Simulation summary

With DFT (PBE), we obtain for TaW3O8 (Pmmm) (-2.25% biaxial strain in the (100) plane) a lattice constant a of 2.804 Å, a lattice constant b of 6.901 Å, a lattice constant c of 6.918 Å, a density of 10.67 g/cm³, a mean distance to the nearest neighbour of 1.968 Å and a shortest distance from W to its first shell of neighbours of 1.956 Å.
Calculations on Ti4CN3 (R-3m) (+1.5% biaxial strain in the (0001) plane) with DFT (PBEsol) yield a lattice constant a of 3.034 Å, a lattice constant c of 29.04 Å, a density of 5.282 g/cm³, a mean distance to the nearest neighbour of 2.123 Å, a shortest distance from Ti to its first shell of neighbours of 2.119 Å and a longest distance from Ti to its first shell of neighbours of 2.148 Å.
With DFT (PBEsol), we obtain for Sr2HfSnO6 (P4/mmm) a lattice constant a of 4.096 Å, a lattice constant c of 8.130 Å, a density of 6.919 g/cm³ and a mean distance to the nearest neighbour of 2.201 Å.
Experimentally, LaVO4 (I41/amd) has a = 7.458, c = 6.542 Å (X-ray diffraction). Calculations on tetragonal lanthanum vanadate with PBE+U yield a lattice constant a of 7.536 Å and a lattice constant c of 6.598 Å.
When SrCd (Pm-3m) is measured, a = 4.011 Å (CsCl type). Calculations on B2 SrCd with DFT (PBE) yield a lattice constant a of 4.071 Å, a density of 4.923 g/cm³ and a mean distance to the nearest neighbour of 3.526 Å.
With PBE+U, we obtain for Li3V2FeO6 (P-1) a lattice constant a of 2.984 Å, a lattice constant b of 5.989 Å and a lattice constant c of 6.666 Å.
When Zn3P2O8 (C2/c) is measured, a = 8.14, b = 5.63, c = 15.04 Å (on the paper's own axes). When unstrained Zn3P2O8 (monoclinic, C2/c) is measured, the density is 3.83 g/cm³. Calculations on Zn3P2O8 (C2/c) (-2.4% uniaxial strain along [001]) with DFT (PBE) yield a lattice constant a of 8.370 Å, a lattice constant b of 5.712 Å, a lattice constant c of 15.24 Å, a density of 3.632 g/cm³, a mean distance to the nearest neighbour of 1.636 Å and a shortest distance from P to its first shell of neighbours of 1.530 Å.
Calculations on TeMoO6 (Pmm2) with DFT (PBE) yield a lattice constant a of 3.808 Å, a lattice constant b of 7.605 Å, a lattice constant c of 3.888 Å, a density of 4.713 g/cm³, a mean distance to the nearest neighbour of 1.865 Å and a shortest distance from Te to its first shell of neighbours of 1.904 Å.